Cu₄O₂SeS (P2₁), superlattice, 2/2 stacking; MACE-MPA-0 (machine-learned potential) (remark: doubtful); bulk elastic modulus: 85 GPa
WMoSe₂S₂ (P6̄m2), superlattice, 2/2 stacking; MACE-MPA-0+D3(BJ) (machine-learned potential); bulk elastic modulus: 54 GPa
GaAlSbAs (Pm), superlattice, 1/1 stacking; PET-OMAD-S (machine-learned potential); bulk elastic modulus: 56 GPa
W₆ReMo (P2/m), superlattice, 1/1 stacking; PBEsol; bulk elastic modulus: 326 GPa
SrH₂ (Fm3̄m); PBE; bulk elastic modulus: 36 GPa; vs experimental value: SrH2 (P63/mmc): bulk modulus = 42.4 GPa (extrapolated to zero pressure from above about 7 GPa, at room temperature, by x-ray diffraction under compression, on a powder)
InAlNSb (P3m1); MACE-MPA-0 (machine-learned potential); bulk elastic modulus: 60 GPa
CsCaYTe₃ (Cmcm); MACE-MPA-0 (machine-learned potential); bulk elastic modulus: 16 GPa
Ru₂ZnSn (P4/mmm); PET-OMat-S (machine-learned potential); bulk elastic modulus: 173 GPa
IrCoSi₂ (Pmc2₁); MACE-MPA-0 (machine-learned potential); bulk elastic modulus: 187 GPa
Zn4TeSeS2 (Cm), 1 + 1 superlattice; Stillinger-Weber (force field); bulk elastic modulus: 86 GPa
Na6BiP (P-3m1), 2 + 2 superlattice; PET-OMat-S (machine-learned potential); bulk elastic modulus: 19 GPa
Al₂AsP (P3m1), superlattice, 3/3 stacking; PBEsol; bulk elastic modulus: 79 GPa
PdPtGeSi (Pm), superlattice, 1/1 stacking; MACE-MPA-0 (machine-learned potential); bulk elastic modulus: 145 GPa
AlCdC2Ni6 (P4/mmm), 1 + 1 superlattice; MACE-MPA-0 (machine-learned potential); bulk elastic modulus: 179 GPa
Ti₂AgLi (P4mm); MACE-MPA-0 (machine-learned potential); bulk elastic modulus: 58 GPa
FePdNi₂ (P4/mmm); MACE-MPA-0 (machine-learned potential); bulk elastic modulus: 186 GPa